DFT results

Hf2TiN3 (P-3m1, No. 164), biaxial ε_∥ = -4.5%, (0001) plane
functional: vdW-DF-cx
DOS within ~0.2 eV of E_F: 0.313 states/eV per atom

Ag3PS4 (Pmn21), +3.6% biaxial strain in the (001) plane
functional: DFT (LDA)
electron effective mass: 0.22 mₑ

NaCl-type silver monoiodide, biaxial ε_∥ = +1.6%, (001) plane
functional: PET-OMAD-S+D3(BJ) (machine-learned potential)
volume per atom: 26.0 Å^3/atom
expt.: unstrained AgI (P6mm): volume 34.45 Å³/atom (diffraction)

Ba2HfZrP4 (P4mm, No. 99), biaxial ε_∥ = +2%, (001) plane
functional: WC
remark: doubtful
DOS within ~0.2 eV of E_F: 0.077 states/eV per atom

rock-salt germanium(II) selenide
functional: DFT (LDA)
longitudinal wave velocity of the polycrystalline aggregate: 4.869 km s⁻¹
transverse elastic wave velocity in the polycrystal: 2.998 km s⁻¹
Debye temperature from elastic constants: 356.8 K

TiIn3O6 (R3, No. 146)
functional: DFT (PBEsol)
DOS within ~0.2 eV of E_F: 0.318 states/eV per atom
spin polarisation in the vicinity of the Fermi level: 46.81 %
max. atomic spin moment m_s: 0.272 Bohr magnetons

AuCu3O2 (R-3m)
functional: DFT (PBEsol)
volume per atom: 13.7 Å^3/atom

KLaZrO4 (P4/nmm, No. 129), using the KLaTiO4 cell parameters
functional: AM05+U
calculated band gap: 3.29 eV

PdNiSi2 (Pmn21, No. 31), biaxial ε_∥ = -2.4%, (010) plane
functional: PET-OMAD-S (machine-learned potential)
volume per atom: 13.0 Å^3/atom

CuAl3 (P4/mmm)
functional: PET-OMat-S (machine-learned potential)
formation energy: -0.09 eV atom⁻¹

wurtzite SiGe, +2.4% strain along [11-20], no Poisson relaxation
functional: DFT (LDA)
remark: without LO-TO splitting
highest-frequency Γ mode without LO–TO splitting: 407 cm^-1
expt.: Si0.5Ge0.5 (diamond-type random alloy, Fd-3m): highest zone-centre phonon 490 cm⁻¹ (film, 300 K, Raman scattering)

tetragonal BaTiO3 (P4mm), +1.6% uniaxial strain along [001], other dimensions held
functional: DFT (PBE)
remark: without LO-TO splitting
highest-frequency Γ mode without LO–TO splitting: 595 cm^-1
expt.: unstrained BaTiO3 (tetragonal perovskite, P4mm): highest zone-centre phonon 520 cm⁻¹ (powder, 300 K, Raman spectroscopy)

W3MoO12 (Amm2), -2.4% uniaxial strain along [010]
functional: DFT (PBE)
energy difference ΔE with respect to the unstrained lattice: 5.664 meV atom⁻¹
σ (uniaxial, tension positive): -5.095 GPa

ZrTiSi4 (F222, No. 22), strained +3% in shear between [100] and [010]
functional: DFT (PBEsol)
calculated band gap: 0.00 eV

Pb2SeTe (Pm, No. 6), biaxial ε_∥ = -1.5%, (010) plane
functional: DFT (PBE)
volume per atom: 32.2 Å^3/atom

MgPt2In3 (R3m, No. 160)
functional: PET-OMat-S (machine-learned potential)
volume per atom: 22.2 Å^3/atom